First-principles data

Formula, Symmetry, Case, Theory, Remark, Ionization potential (IP) [eV], experiment
BaCaCdAs₂(100) slab, "Cmc2₁, No. 36", 8.8 Å thick layer, r2SCAN, -, 3.83, -
Ag₂SeO₄(001) slab, "Fddd, No. 70", 6.3 Å thick layer, HISS, -, 8.61, -
GeSe(100) slab, "Imm2, No. 44", 11.3 Å thick layer, HSE06, -, 5.48, "GeSe (orthorhombic layered, Pnma): ionisation energy 5.12 eV ((100) face, UPS)"
CsInBiH(11-20) slab, "P3m1, No. 156", 7.1 Å thick layer, PBEsol, -, 3.62, -
Rb4GaI5, I4, "(110) surface, 15.9 Å film", PBEsol, -, 4.46, -
Ga₂TeSe, -, 2D form, PBEsol, -, 5.53, -
BaGeAs2, I-42d, "(110) surface, 10.5 Å film", r2SCAN+D3(BJ)-ATM, -, 4.15, -
ZnSe, R3m, "(11-20) surface, 8.0 Å film", HSE06, -, 6.42, ZnSe (phase not stated): ionisation energy 6.82 eV (photothreshold)
Hf₂FePtSb₂(110) slab, "I-42d, No. 122", 10.9 Å thick layer, mTASK, -, 3.40, -
Ba₅Sb₄(001) slab, "Cmce, No. 64", 9.0 Å thick layer, HSE06, -, 2.96, -
HfZrSnS6, -, sheet, BLYP, -, 6.44, -
Zr₂S₃Se, "Pmn2₁, No. 31", "2D form, 4L", HSE06+D3, doubtful, 6.71, "ZrS1.5Se0.5 (alloy, P-3m1): ionisation energy 6.74 eV ((001) face, photoemission threshold)"
ScInTe₃, "Cmc2₁, No. 36", "2D form, 1 monolayer", HSE06, -, 5.65, -
ScCuOS(11-20) slab, "R-3m, No. 166", 5.4 Å thick layer, r2SCAN+rVV10, -, 4.36, -
Al₅P₄Sb(100) slab, "I-4, No. 82", 13.3 Å thick layer, HISS+SOC, -, 5.53, -
MgC₂(110) slab, "P4₂/mnm, No. 136", 13.9 Å thick layer, r2SCAN, -, 6.60, -
sphalerite-type CdSe(110) slab, -, 6.5 Å thick layer, r2SCAN+rVV10, -, 5.89, "CdSe (wurtzite, P63mc): ionisation energy 6.62 eV ((110) face, photothreshold)"
In2AlAs2Sb, Cm, "(010) surface, 8.6 Å film", HSE06, -, 5.29, -
InGaAlAs₃(11-20) slab, "P3m1, No. 156", 6.2 Å thick layer, MGGAC, -, 5.76, -
CoPS(100) slab, "P2₁/c, No. 14", 10.7 Å thick layer, PBEsol, -, 5.06, -
FrTl₂Cl₃(100) slab, "I4/mmm, No. 139", 4.7 Å thick layer, r2SCAN+SOC, -, 5.76, -
YHOS(010) slab, "P2₁/m, No. 11", 3.9 Å thick layer, HISS, -, 6.07, -
rh-In₂O₃(0001) slab, -, 4.9 Å thick layer, r2SCAN, -, 5.68, In2O3 (Ia-3): ionisation energy 8.15 eV
Al₅P₂Sb₃(100) slab, "I-4m2, No. 119", 8.3 Å thick layer, LDA, -, 5.04, -